{"formula": "Na2BiInO4", "sg": "P2/m", "xc": "r²SCAN + spin-orbit coupling", "r2SCAN-calculated gap including spin-orbit effects [eV]": 1.93}
{"formula": "Fr2YCuCl6", "sg": "Fm-3m", "xc": "r²SCAN + spin-orbit coupling", "r2SCAN-calculated gap including spin-orbit effects [eV]": 2.83}
{"formula": "Ba2Ag2SbAs", "sg": "P-6m2", "xc": "r²SCAN + spin-orbit coupling", "r2SCAN-calculated gap including spin-orbit effects [eV]": 0.00}
{"formula": "C2H3N3O5SZn2", "sg": "Pnma", "xc": "r²SCAN + spin-orbit coupling", "r2SCAN-calculated gap including spin-orbit effects [eV]": 5.00}
{"formula": "La2GeB2O8", "sg": "Pbcn", "xc": "r²SCAN + spin-orbit coupling", "r2SCAN-calculated gap including spin-orbit effects [eV]": 5.29}
{"formula": "Rb3K2InI6", "sg": "C2/m", "xc": "r²SCAN + spin-orbit coupling", "r2SCAN-calculated gap including spin-orbit effects [eV]": 3.26}
{"formula": "Rb2KPb2F7", "sg": "C2/m", "xc": "r²SCAN + spin-orbit coupling", "r2SCAN-calculated gap including spin-orbit effects [eV]": 3.94}
{"formula": "LiAgP2S6", "sg": "C2/c", "xc": "r²SCAN + spin-orbit coupling", "r2SCAN-calculated gap including spin-orbit effects [eV]": 2.00}
{"formula": "MgAs2", "sg": "I4122", "xc": "r²SCAN + spin-orbit coupling", "r2SCAN-calculated gap including spin-orbit effects [eV]": 1.16}
{"formula": "ZrTi2Pd4Sb4", "sg": "I-42m", "xc": "r²SCAN + spin-orbit coupling", "r2SCAN-calculated gap including spin-orbit effects [eV]": 0.76}
{"formula": "Cs4RbNaSb2", "sg": "P-6m2", "xc": "r²SCAN + spin-orbit coupling", "r2SCAN-calculated gap including spin-orbit effects [eV]": 0.38}
{"formula": "NaTi2V3O12", "sg": "R-3c", "xc": "r²SCAN + spin-orbit coupling", "r2SCAN-calculated gap including spin-orbit effects [eV]": 2.52}
{"formula": "high-pressure delta-vanadium(V) oxide", "xc": "r²SCAN + spin-orbit coupling", "r2SCAN-calculated gap including spin-orbit effects [eV]": 1.64, "experiment": "V2O5 (orthorhombic Pmmn): optical gap = 2.11 eV (powder, 300 K, UV-vis diffuse reflectance)"}
{"formula": "Li4SrCaSi2O8", "sg": "Pbcm", "xc": "r²SCAN + spin-orbit coupling", "r2SCAN-calculated gap including spin-orbit effects [eV]": 5.67}
{"formula": "monoclinic Cu2SiS3", "xc": "r²SCAN + spin-orbit coupling", "r2SCAN-calculated gap including spin-orbit effects [eV]": 1.61, "experiment": "band gap = 2.56 eV (powder)"}
{"formula": "C4H11NO2S", "sg": "Pmn21", "xc": "r²SCAN + spin-orbit coupling", "r2SCAN-calculated gap including spin-orbit effects [eV]": 6.70}
{"formula": "SrPtPoO6", "sg": "P312", "xc": "r²SCAN + spin-orbit coupling", "r2SCAN-calculated gap including spin-orbit effects [eV]": 1.25}
{"formula": "Na4TiS4", "sg": "P-421c", "xc": "r²SCAN + spin-orbit coupling", "r2SCAN-calculated gap including spin-orbit effects [eV]": 2.58}
{"formula": "Pb(OH)Cl", "sg": "Pnma", "xc": "r²SCAN + spin-orbit coupling", "r2SCAN-calculated gap including spin-orbit effects [eV]": 3.52}
{"formula": "SrYAuTe3", "sg": "P21/m", "xc": "r²SCAN + spin-orbit coupling", "r2SCAN-calculated gap including spin-orbit effects [eV]": 0.49}
{"formula": "K2PtTe2", "sg": "Immm", "xc": "r²SCAN + spin-orbit coupling", "r2SCAN-calculated gap including spin-orbit effects [eV]": 0.87}
{"formula": "Ba2ZnSb2", "sg": "Ibam", "xc": "r²SCAN + spin-orbit coupling", "r2SCAN-calculated gap including spin-orbit effects [eV]": 0.40}
{"formula": "LaHfO2N (lanthanum hafnium oxynitride)", "sg": "I212121", "xc": "r²SCAN + spin-orbit coupling", "r2SCAN-calculated gap including spin-orbit effects [eV]": 2.86, "experiment": "LaHfO2N (Pnma): band gap = 3.35 eV"}
{"formula": "ordered Cs0.8Rb0.2Br", "sg": "Immm", "xc": "r²SCAN + spin-orbit coupling", "r2SCAN-calculated gap including spin-orbit effects [eV]": 4.81}